Simulation summary

r²SCAN+D3(BJ) gives ordered ZrBr₂.₅Cl₀.₅ in Amm2, orthorhombic a lattice parameter a of 6.236 Å, a lattice parameter b of 11.74 Å, a c-axis lattice parameter of 6.662 Å, a mass density of 4.205 g/cm3 and a mean nearest-neighbor separation of 2.638 Å.
DFT (PBEsol) gives CdLa₂MnO₆ in R-3, rhombohedral (on the lattice of MgLa2MnO6) a magnetic moment per atom of 0.30 Bohr magnetons per atom.
r2SCAN meta-GGA predicts that CoSbS in P2₁/c, monoclinic has a cell volume per atom of 17.0 Å³ per atom. In experiments on CoSbS (Pmn21), the volume is 17.15 Å³/atom (diffraction).
TM predicts that CsAuC₂ in P4₂/mmc, tetragonal (remark: doubtful) has a hole effective mass (harmonic mean over directions) of 0.840 m_e.
TM gives C₇H₈N₄S in P2₁, monoclinic a theoretical band gap E_g of 2.75 eV.
DFT (PBEsol) gives MoPd₂ in I4/mmm, tetragonal a theoretical band gap E_g of 0.00 eV.
r2SCAN meta-GGA gives UO₂Cl₂ in R-3m, rhombohedral (remark: doubtful: it includes the strain energy of another functional's geometry) a heat of formation of -2.54 eV atom⁻¹. Measurements on UO2Cl2 (Pnma) find a formation enthalpy of -1243.9 kJ/mol, or -2.5784 eV/atom (298.15 K).
r2SCAN meta-GGA gives Cd₃SnSeTe₃ in R3m, rhombohedral a heat of formation of -0.42 eV atom⁻¹.
SevenNet-0 (machine-learned potential) predicts that Si₃Ge₂Sn in I-4m2, tetragonal has a heat of formation of 0.03 eV atom⁻¹.
PBEsol+DMFT gives Ti₄NiGaN₂ in P-6m2, hexagonal a largest paramagnetic-state d-shell local moment at long times of 0.111 μ_B, a max. d-shell μ_inst of 1.549 μ_B and a mass enhancement m*/m of 1.214.
vdW-DF3-opt2 predicts that SrN6 in P21/m has a theoretical direct gap E_g,dir of 3.833 eV.
DFT (PBEsol) predicts that Ni₄BGe in P4/mmm, tetragonal has a min. optical phonon freq. at Γ (imag. as negative) of 132.3 cm^-1.
MACE-MPA-0 (machine-learned potential) gives Cr₂VNb₂N₅ in P-1, triclinic (P-1 order) a heat of formation of -0.76 eV atom⁻¹.
r2SCAN meta-GGA predicts that La₄GePTe₂ in P2/m, monoclinic has an electronic DOS in a window of about ±0.4 eV centered on the Fermi energy of 0.331 states/eV per atom.
PBEsol+SOC predicts that ordered MnIn₀.₅Ga₀.₅ in P4/mmm, tetragonal has an electronic DOS in a window of about ±0.2 eV centered on the Fermi energy of 0.514 states/eV per atom, a largest local magnetic moment (spin contribution) of 2.655 μ_B and a highest atom-resolved orbital moment m_L in absolute value of 0.018 μ_B.
PET-OMat-S (machine-learned potential) gives LuCo in Pm-3m, cubic a θ_D from the mean sound velocity of 271.4 K.
HSE06+D3(BJ) gives RuAg₂O₅ in I4mm, tetragonal a theoretical band gap E_g of 0.00 eV.
HSE06 hybrid DFT gives TiMnSb in P4/nmm, tetragonal (remark: doubtful: it includes the strain energy of another functional's geometry) a heat of formation of 0.18 eV atom⁻¹.
HSE06 hybrid DFT gives ordered In₀.₇₅Ga₀.₂₅As in I4/mmm, tetragonal (+1.6% biaxial strain in the (001) plane) a theoretical band gap E_g of 0.00 eV. Experimentally, unstrained In0.75Ga0.25As (alloy, F-43m) has a band gap of 0.57 eV (12 K, band-to-band photoluminescence peak).
WC predicts that CuNiAl₁₂ in R-3, rhombohedral has a theoretical band gap E_g of 0.00 eV.
HSE06 hybrid DFT predicts that ordered Si₀.₅Ge₀.₄Sn₀.₁ in Imm2, orthorhombic (at 4 GPa) has a theoretical band gap E_g of 0.59 eV.
vdW-DF3-opt2 gives PtTe₅ in Cmmm, orthorhombic an electronic DOS in a window of about ±0.2 eV centered on the Fermi energy of 0.326 states/eV per atom.
QSGW gives TiSiO₄ in I4₁/a, tetragonal (+1.5% uniaxial strain along [110]) a theoretical direct gap E_g,dir of 5.197 eV.
HSE06 hybrid DFT gives corundum-type Mg₄Ta₂O₉ (+0.75% biaxial strain in the (0001) plane) a lattice parameter a of 5.192 Å, a c-axis lattice parameter of 13.97 Å, a mass density of 6.143 g/cm3, a mean nearest-neighbor separation of 1.971 Å, a shortest Ta–X distance (X in the first shell) of 1.902 Å and a longest Ta bond length in the first coordination shell of 2.114 Å. When unstrained Mg4Ta2O9 (P-3c1) is measured, a = 5.165, c = 14.046 Å (diffraction).
vdW-DF-C09 gives Nb₃Pt₂ in P6₃/mmc, hexagonal (on the lattice of Mo3Pt2) an electronic DOS in a window of about ±0.2 eV centered on the Fermi energy of 0.802 states/eV per atom.
SCAN predicts that SnHgS₂ in P3m1, trigonal has a CBM effective mass of 0.62 m_e.
r2SCAN meta-GGA gives Ti3Nb3Ge4 in Amm2 (-1% biaxial strain in the (001) plane) a cell volume per atom of 16.1 Å³ per atom.
GAM predicts that CsZn₂I₅ in C2, monoclinic has a G_VRH of 3.34 GPa, an E_Hill of 8.77 GPa, a Voigt-Reuss-Hill Poisson ratio ν_VRH of 0.312, a longitudinal sound speed in the polycrystalline material of 1.747 km/s and a transverse acoustic velocity v_T in polycrystalline form of 0.914 km/s.
DFT-LDA predicts that Li₂CdSiS₂Se₂ in Pc, monoclinic has a hole effective mass (harmonic mean over directions) of 0.932 m_e.
PBEsol+DMFT gives Ba₂RhPdSn₄ in Amm2, orthorhombic (at 1.5 GPa) a largest paramagnetic-state d-shell local moment at long times of 0.033 μ_B, a max. d-shell μ_inst of 1.091 μ_B and a mass enhancement m*/m of 1.022.
HSE12 predicts that Ta in Fd-3m has an electronic DOS in a window of about ±0.2 eV centered on the Fermi energy of 0.574 states/eV per atom.
r²SCAN+D3(BJ) gives C₁₂H₂₄N₂S₂ in P-1, triclinic (at 1.5 GPa) a longest S bond length in the first coordination shell of 1.668 Å and a volumetric strain of -9.196 %.